DFT results

Task: estimate the PBE result for trigonal Cs$_{2}$LiGaH$_{6}$ (P$\bar{3}$m1, No. 164).
Answer: volume 17 Å³/atom

Q: What does PET-MAD-S 1.6+D3(BJ) (machine-learned potential) give for monoclinic Cd$_{4}$S$_{2}$TeSe (Pm, No. 6)?
A: The volume is 28 Å³/atom.

As measured, AlAs (F-43m) has a volume of 22.67 Å³/atom (diffraction).
Task: estimate the GFN1-xTB (tight binding) result for zincblende aluminium arsenide (F$\bar{4}$3m, No. 216).
Answer: volume 22 Å³/atom

Q: What does PET-OMAD-S (machine-learned potential) give for tetragonal MgHfN$_{2}$ (I$\bar{4}$2d, No. 122)?
A: The volume is 14 Å³/atom.

Task: estimate the LDA result for cubic In$_{4}$AsN$_{3}$ (P$\bar{4}$3m, No. 215).
Answer: volume 18 Å³/atom

When MnTe (P63/mmc) is measured, the volume is 25.20 Å³/atom (diffraction).
Q: What does PET-OMat-S (machine-learned potential) give for hexagonal manganese monotelluride (P6$_{3}$/mmc, No. 194) (remark: not the ground state)?
A: The volume is 23 Å³/atom.

Q: What does r²SCAN give for monoclinic PdRuIrNiSi$_{8}$ (P2/m, No. 10)?
A: The volume is 15 Å³/atom.

Q: What does PET-MAD-S 1.6 (machine-learned potential) give for InGa2AlSb4 (Ima2)?
A: The volume is 31 Å³/atom.

Q: What does r²SCAN give for cubic NbW (Pm$\bar{3}$m, No. 221)?
A: The volume is 17 Å³/atom.

Q: What does SevenNet-l3i5 (machine-learned potential) give for hexagonal NbMoN$_{2}$ (P$\bar{6}$m2, No. 187)?
A: The volume is 11 Å³/atom.

Q: What does SevenNet-0 (machine-learned potential) give for triclinic In$_{2}$AlGa$_{3}$N$_{6}$ (P1, No. 1)?
A: The volume is 13 Å³/atom.

When HfB2 (P6/mmm) is measured, the volume is 9.90 Å³/atom (diffraction).
Q: What does PBEsol give for AlB2-type hafnium diboride?
A: The volume is 10 Å³/atom.

Q: What does PBEsol give for trigonal CuAl$_{3}$ (P$\bar{3}$m1, No. 164)?
A: The volume is 15 Å³/atom.

Experiment gives Zr (P63/mmc) a volume of 23.28 Å³/atom (diffraction).
Task: estimate the LDA result for α-zirconium (P6$_{3}$/mmc, No. 194).
Answer: volume 22 Å³/atom

Q: What does LAK give for orthorhombic Pb$_{4}$SSe$_{2}$Te (Pmmm, No. 47)?
A: The volume is 32 Å³/atom.

Task: estimate the LDA result for CdHgSTe (R3m).
Answer: volume 29 Å³/atom

Q: What does PET-OMAD-S (machine-learned potential) give for HfZr3N4 (P-6m2)?
A: The volume is 12 Å³/atom.

Q: What does PBEsol give for TaNbN (P3m1)?
A: The volume is 13 Å³/atom.

Task: estimate the MACE-MPA-0 (machine-learned potential) result for orthorhombic HfZrTi$_{2}$O$_{8}$ (Imm2, No. 44).
Answer: volume 12 Å³/atom

Experimentally, Sr5Al9 (R-3m) has a volume of 25.47 Å³/atom (diffraction).
Task: estimate the PBE result for Sr5Al9 (R-3m).
Answer: volume 25 Å³/atom

Q: What does PBE give for tetragonal TiTaNbC$_{3}$ (I4mm, No. 107)?
A: The volume is 11 Å³/atom.

Q: What does PBEsol give for trigonal cadmium germanium nitride (P3m1, No. 156)?
A: The volume is 13 Å³/atom.

Q: What does PBEsol give for rhombohedral ordered NiGe$_{0.25}$Si$_{0.75}$ (R3, No. 146)?
A: The volume is 12 Å³/atom.

Task: estimate the LAK result for tetragonal Cs$_{6}$BiSb (P4/mmm, No. 123).
Answer: volume 52 Å³/atom